{"compound": "YCo2P2", "space_group": "P-3m1", "method": "DFT-r2SCAN", "unscreened Drude plasma energy [eV]": 4.73, "smallest principal Drude plasma energy ħω_p [eV]": 3.97, "lowest-energy plasmon [eV]": 18.96, "plasmonic figure of merit −ε′/ε″ at 633 nm": 0.25, "solar absorptance of an opaque sample [%]": 46, "visible transmittance T_vis at a film thickness of 10 nm [%]": 33}
{"compound": "InGaS2", "space_group": "I4/mcm", "method": "DFT-r2SCAN", "reflectance at a wavelength of 450 nm [%]": 28, "reflectance at a wavelength of 550 nm [%]": 26, "reflectance at a wavelength of 633 nm [%]": 27, "reflectance at a wavelength of 650 nm [%]": 28}
{"compound": "BaLaIn", "space_group": "P4/nmm", "method": "DFT-r2SCAN", "resistivity–mean free path product along the worst axis [×10⁻¹⁶ Ω m²]": 352}
{"compound": "C18H20MnN4O8", "space_group": "P-1", "method": "DFT-HSE06", "calculated energy band gap [eV]": 2.07}
{"compound": "C16H19BrN2O", "space_group": "P-1", "method": "r2SCAN+rVV10", "effective hole mass 17° away from the [110] direction [m₀]": 12, "hole effective mass at 23° from the normal to the bc plane [m₀]": 18, "effective hole mass 22° away from the [1−1−1] direction [m₀]": 46}
{"compound": "NbPd15Zn4", "space_group": "P4/mmm", "method": "DFT-r2SCAN", "heat of formation [eV atom⁻¹]": -0.36}
{"compound": "BiMnF5", "space_group": "C2/c", "method": "r2SCAN+U", "mean Bader basin volume V_Bader of Bi [Å^3]": 16.8, "mean Bader basin volume V_Bader of Mn [Å^3]": 10.1, "mean Bader basin volume V_Bader of F [Å^3]": 13.0}
{"compound": "Co3(C4O4)2(OH)2", "space_group": "C2/m", "method": "DFT-r2SCAN", "conduction-band effective mass [m₀]": 12.00}
{"compound": "CrRh4Ga3", "space_group": "R-3m", "method": "DFT-r2SCAN", "net magnetic moment μ [Bohr magnetons per atom]": 0.00}
{"compound": "chalcopyrite AgInTe2", "method": "r2SCAN+rVV10", "me* (∥ ab) [m₀]": 0.078, "electron effective mass along [001] [m₀]": 0.073}
{"compound": "CuCrS2", "space_group": "R3m", "method": "DFT-HSE06", "calculated lowest direct bandgap [eV]": 2.21, "expt.": "CuCrS2 (R3m): smallest direct gap 1.21 eV (nanostructure, UV-vis-NIR absorption)"}
{"compound": "Cs4MnSbCl12", "space_group": "P4/mmm", "method": "r2SCAN+U+rVV10", "effective mass of holes in the a–b plane [m₀]": 6.9}